DFT results

Calculations on trigonal Pb₇SiC₈ (space group P3m1, No. 156) with rev-vdW-DF2 yield a formation enthalpy of 1.4 eV per atom. With PBE+D3(BJ), we obtain for monoclinic ZrCl₄ (space group P2/c, No. 13) ([010] axis strained uniaxially by -4.5%) a V/N of 27 Å³/atom. Experiment gives unstrained ZrCl4 (P2/c) a volume of 27.82 Å³/atom (diffraction). With optB88-vdW, we obtain for rhombohedral ScBi₂FeO₆ (space group R3, No. 146) ([0001] axis strained uniaxially by -0.75%) (remark: not the ground state) a highest spin moment of any atom of 3.926 μ_B. With DFT-LDA, we obtain for AgCu (space group P3m1) (-0.75% biaxial strain in the (11-20) plane) a DOS within ~0.2 eV of EF of 0.271 states/eV per atom, a mean Fermi velocity ⟨vF⟩ of 11.55 10⁵ m/s and an avg. in-plane stress (+ = tension) of -1.250 GPa. Calculations on hexagonal LaPd₂Al₃ (space group P6/mmm, No. 191) with DFT (PBEsol) yield a lattice parameter a of 5.464 Å, a lattice parameter c of 4.226 Å, a density ρ of 6.577 g/cm3 and a ⟨dNN⟩ of 2.723 Å. When it is measured, a = 5.508, c = 4.227 Å (diffraction). Calculations on α-CdSO4 (space group Pmn21) (-1.5% biaxial strain in the (001) plane) with PET-OMAD-S (machine-learned potential) yield an energy relative to the unstrained structure of 2.069 meV per atom and an avg. in-plane stress (+ = tension) of -1.755 GPa. With r2SCAN meta-GGA, we obtain for rhombohedral Zr₄WSi₅ (space group R3̄m, No. 166) (under an applied pressure of 6 GPa) a V/N of 18 Å³/atom. With DFT (PBEsol), we obtain for TaNb3Se8 (space group Cmmm) (remark: without LO-TO splitting) a highest Γ-point phonon frequency of 282 cm-1. Calculations on a free-standing 2D crystal of VCrCl₆ with HSE06 hybrid DFT yield a highest spin moment of any atom of 2.763 μ_B. With DFT (PBEsol), we obtain for Hf3N4 (space group Fd-3m) (remark: doubtful) a calculated bandgap of 0.8 eV. Experiment gives Hf3N4 (I-43d) a band gap of 2.05 eV (soft X-ray absorption and emission spectroscopy). Calculations on rhombohedral IrCo (space group R3̄m, No. 166) with DFT (PBEsol) yield a DOS within ~0.4 eV of EF of 1.232 states/eV per atom and a highest spin moment of any atom of 1.426 μ_B. Calculations on monoclinic In₄BrClI₂ (space group Cm, No. 8) (under an applied pressure of 1 GPa) with HSE06 hybrid DFT yield a calculated bandgap of 1.2 eV. Calculations on trigonal InMgBiH₆ (space group P3m1, No. 156) with r2SCAN meta-GGA yield a hole eff. mass (directional harmonic avg.) of 0.916 mₑ. Calculations on monoclinic TaWSSe₃ (space group Pm, No. 6) ([100] axis strained uniaxially by +1.5%) with r²SCAN+D3(BJ) yield a lattice parameter a of 5.887 Å, a lattice parameter b of 3.329 Å, a lattice parameter c of 12.82 Å, a density ρ of 8.380 g/cm3, a ⟨dNN⟩ of 2.498 Å and a shortest center-to-vertex distance in the W coordination polyhedron of 2.428 Å. Calculations on trigonal CuZnO₂ (space group P3m1, No. 156) with SevenNet-0 (machine-learned potential) yield a G_VRH of 22.69 GPa, a Young's modulus E in the Hill approximation of 64.12 GPa, an elastic stiffness c11 of 160.7 GPa, an elastic stiffness c12 of 123.3 GPa, an elastic stiffness c13 of 96.67 GPa and an elastic stiffness c33 of 157.9 GPa. With MACE-MPA-0+D3(BJ) (machine-learned potential), we obtain for hexagonal In₃P₂As (space group P6₃mc, No. 186) a G_VRH of 25.13 GPa, a Young's modulus E in the Hill approximation of 66.75 GPa, a relative energy taking the P3m1 atomic ordering with 33% unlike-species pairs as zero of -0.459 meV per atom, a ν (Hill average) of 0.328, an empirical Vickers hardness estimate of 3.794 GPa and an isotropic aggregate VP of 4.444 km/s. With DFT (PBE), we obtain for cubic Ni₂₁B₆Ge₂ (space group Fm3̄m, No. 225) a V/N of 10 Å³/atom. With DFT (PBEsol), we obtain for CsCl-type MgPd ([001] axis strained uniaxially by +1%) (remark: doubtful) a mean Fermi velocity ⟨vF⟩ of 6.129 10⁵ m/s. With r2SCAN meta-GGA, we obtain for tetragonal Mn₃Fe₃GaGe (space group P4mm, No. 99) (+0.75% biaxial strain parallel to (001)) a DOS within ~0.2 eV of EF of 0.717 states/eV per atom, a near-EF spin polarization of -66.67 % and a highest spin moment of any atom of 3.019 μ_B. With r2SCAN meta-GGA, we obtain for a free-standing 2D crystal of Sb₂Te₃ (strained +1% along both in-plane axes) an ionization energy of 5.2 eV. With SevenNet-0 (machine-learned potential), we obtain for orthorhombic VPt₂NiSi₂ (space group Pmc2₁, No. 26) a V/N of 14 Å³/atom. Calculations on orthorhombic MnFePtNi (space group Pmm2, No. 25) (-0.5% biaxial strain parallel to (001)) with DFT (PBEsol) yield a DOS within ~0.4 eV of EF of 0.987 states/eV per atom and a highest spin moment of any atom of 3.412 μ_B. Calculations on tetragonal Ca₂ZrTiO₆ (space group P4/mmm, No. 123) (under an applied pressure of 3 GPa) with DFT (PBE) yield a calculated bandgap of 1.7 eV. With DFT (PBEsol), we obtain for Ti2SiGe (space group P-6m2) (-2.4% biaxial strain in the (0001) plane) (remark: doubtful) a DOS within ~0.2 eV of EF of 0.678 states/eV per atom.